How well do first-principles methods describe Li2ZrO3 (C2/c)?

### Density
| source | value | notes |
|---|---|---|
| DFT-r2SCAN | 3.548 g/cm³ | calculated |
| lab | 4150 kg/m³, or 4.15 g/cm³ | 298 K, theoretical density |

### Direct gap
| source | value | notes |
|---|---|---|
| DFT-PBEsol | 4.74 eV | calculated |
| LMBJ | 6.02 eV | calculated |
| CAM-B3LYP | 9.60 eV | calculated |
| DFT-HSE06 | 6.38 eV | calculated |
| rev-vdW-DF2 | 4.76 eV | calculated |
| lab | 5.5 eV | smallest direct gap, powder, UV-vis diffuse reflectance |